Cs<sub>2</sub>OsO<sub>2</sub>F<sub>4</sub> (I4/mmm) | r2SCAN+rVV10 | ΔE<sub>f</sub>: -2.27 eV/atom
InTeCl (Pnma) | HSE06+D3 | ΔE<sub>f</sub>: -0.78 eV/atom
ThZn<sub>2</sub> (P6/mmm) | DFT-r2SCAN | ΔE<sub>f</sub>: -0.30 eV/atom
AsP (P3m1) | r2SCANh | ΔE<sub>f</sub>: 0.06 eV/atom
Li<sub>2</sub>CaSn<sub>2</sub> (I4/mmm) | DFT-PBE | ΔE<sub>f</sub>: -0.45 eV/atom
CaC<sub>2</sub>O<sub>2</sub>N<sub>2</sub> (R32) | DFT-HSE06 | ΔE<sub>f</sub>: -1.24 eV/atom
Y2WO6 (P2/c) | DFT-HSE06 | ΔE<sub>f</sub>: -3.13 eV/atom; vs experiment: formation enthalpy = -2929 kJ/mol, or -3.373 eV/atom
NaLi2BN2 (I4mm) | DFT-r2SCAN | ΔE<sub>f</sub>: -0.86 eV/atom
Li<sub>2</sub>Si<sub>2</sub>O<sub>5</sub> (Ccc2) | r2SCAN+rVV10 | ΔE<sub>f</sub>: -2.86 eV/atom; vs experiment: formation enthalpy = -2560 kJ/mol (powder, 298.15 K, hydrofluoric acid solution calorimetry)
MgCuSb (F-43m) | r2SCAN+rVV10 | ΔE<sub>f</sub>: -0.13 eV/atom
LiGaSnS4 (I-4) | r2SCAN+rVV10 | ΔE<sub>f</sub>: -0.86 eV/atom
ScBrO<sub>2</sub> (R-3m) | DFT-r2SCAN | ΔE<sub>f</sub>: -2.18 eV/atom
La3CuSnS7 (P63) | DFT-r2SCAN | ΔE<sub>f</sub>: -1.79 eV/atom
Ga<sub>4</sub>SnS<sub>4</sub> (I-4) | r2SCAN+rVV10 | ΔE<sub>f</sub>: -0.59 eV/atom
CsS<sub>2</sub>O<sub>4</sub> (P2<sub>1</sub>/c) | DFT-r2SCAN | ΔE<sub>f</sub>: -1.50 eV/atom
La<sub>2</sub>RhIn<sub>8</sub> (P4/mmm) | DFT-r2SCAN | ΔE<sub>f</sub>: -0.59 eV/atom